Calculated properties

Compound & Symmetry & Case & Method & Remark & Result & measured \\
\hline
TiZrSrBaO$_6$ & F$\bar{4}$3m & - & r2SCAN & - & calculated band gap 2.89 eV & - \\
AlSc$_4$N$_5$ & C2/m & - & PBE & - & formation enthalpy -1.69 eV atom⁻¹ & - \\
MoZrCN & R3m & - & MACE-MPA-0 (machine-learned potential) & - & formation enthalpy -0.75 eV atom⁻¹ & - \\
γ′-Fe$_4$C & Pm$\bar{3}$m & under uniaxial strain of -1.5% in the [111] direction & PBE & - & D(E) averaged from about 0.2 eV below to about 0.2 eV above E$_F$ 1.043 states/eV per atom; spin polarization near the Fermi level -69.92 %; largest local spin magnetic moment μ$_{spin}$ 3.027 μ_B; strain energy per atom 0.397 meV atom⁻¹; uniaxial tensile stress (negative in compression) -0.962 GPa & - \\
Mo$_2$SiGe$_3$ & Amm2 & - & PBE+SOC & - & calculated band gap 0.00 eV & - \\
AlGaPSb & P3m1 & - & r2SCAN & - & formation enthalpy -0.38 eV atom⁻¹ & - \\
Ga5AlN2P4 & Cm & - & MACE-MPA-0 (machine-learned potential) & - & bulk modulus 77 GPa & - \\
WS$_3$ (tungsten trisulphide) & P4/ncc & - & revTPSS & - & calculated band gap 0.97 eV & - \\
wurtzite gallium(III) arsenide & - & - & HSE06 & - & calculated min. direct gap 0.970 eV & GaAs (zincblende, F-43m): band gap = 1.4 eV \\
SbIn & C2/m & in the unit cell of AgIn & PBEsol & - & calculated band gap 0.00 eV & unstrained SbIn (sphalerite, F-43m): band gap = 0.18 eV (at Γ) \\
WTiLi$_2$F$_{12}$ & R$\bar{3}$m & -3% biaxial strain parallel to (0001) & LDA & - & hole conductivity effective mass (directional harmonic mean) 5.046 m0 & - \\
MoW$_5$N$_6$ & Imm2 & +3% biaxial strain parallel to (001) & r2SCAN & - & volume 10.8 Å³ per atom & - \\
SnCd$_5$S$_5$Se & P3m1 & under an applied pressure of 0.5 GPa & PBE & - & volume 27.6 Å³ per atom & - \\
YMgGe & Cmcm & - & MACE-MPA-0 (machine-learned potential) & - & bulk modulus 61 GPa & - \\
3R-copper indium oxide & - & -0.8% biaxial strain parallel to (11$\bar{2}$0) & PBEsol & without LO-TO splitting & highest optical phonon frequency at Γ 669 1/cm & unstrained CuInO2 (3-layer polytype, R-3m): highest zone-centre phonon = 678 cm⁻¹ (powder, Raman) \\
SiGe & P2$_1$/m & - & PBEsol & - & electron effective mass m* 0.26 m0 & - \\
AlB$_3$N$_3$P & Pmm2 & - & r2SCAN+D3(BJ) & doubtful: it includes the strain energy of another functional's geometry & formation enthalpy -0.32 eV atom⁻¹ & - \\
Sn$_2$Ag$_3$Ni$_3$ & Pm & - & PET-OMat-S (machine-learned potential) & - & volume 16.0 Å³ per atom & - \\
L12 Rh$_3$Hf & - & - & r2SCAN & - & D(E) averaged from about 0.2 eV below to about 0.2 eV above E$_F$ 0.800 states/eV per atom; average Fermi velocity 4.646 10⁵ m/s; temperature of fusion (T$_{fus}$) 2216 K & melting point = 2278 K (quoted from Okamoto's review of the experimental Hf-Rh phase diagram) \\
BiSbO4 & P21/c & - & SevenNet-0 (machine-learned potential) & - & lowest zone-center optical phonon frequency (negative if imaginary) 38.72 1/cm & - \\
Au (gold) & - & - & WC & - & single-crystal elastic constant C44 34.78 GPa; VRH Poisson's ratio 0.435; polycrystalline longitudinal sound velocity 3.273 km s⁻¹; transverse wave speed c$_T$ in a polycrystalline solid 1.110 km s⁻¹; θ$_D$ from elastic constants 145.8 K & C44 = 42 GPa (fcc, 298 K), Poisson's ratio = 0.422 (cast), longitudinal speed of sound = 3240 m/s, or 3.24 km/s (293 K, hard-drawn), transverse speed of sound = 1.2 km/s (approximate), Debye temperature = 164 K (calorimetric, from T-cubed law below 20 K) \\
CdSe & P63/mmc & on the lattice of CdS & PET-OMAD-S (machine-learned potential) & - & bulk modulus 120 GPa & unstrained CdSe (P63mc): bulk modulus = 53 GPa \\
Al3NPAs & P3m1 & -1% biaxial strain in the (0001) plane & PBEsol & - & strain energy per atom 1.882 meV atom⁻¹; half-trace of the in-plane stress tensor (compression negative) -1.592 GPa & - \\
SnSi11 & P-4m2 & +2% biaxial strain in the (001) plane & r2SCAN & - & lowest zone-center optical phonon frequency (negative if imaginary) 73.42 1/cm & - \\